Experimentally, Dy(OH)3 (P63/m) has a saturation moment per atom of 1.371 μB (single crystal, along c, saturation magnetization in fields up to 14 kG).
Task: estimate the r²SCANh result for hexagonal Dy(OH)3 (P63/m) (remark: 4f moments left out).
Answer: magnetization M 0.00 μB per atom

Task: estimate the r2SCAN result for CF-type calcium monoaluminate.
Answer: phonon thermal conductivity κph in the direction where it is highest, from the Boltzmann equation with r2SCAN at room temperature 22.21 W m⁻¹ K⁻¹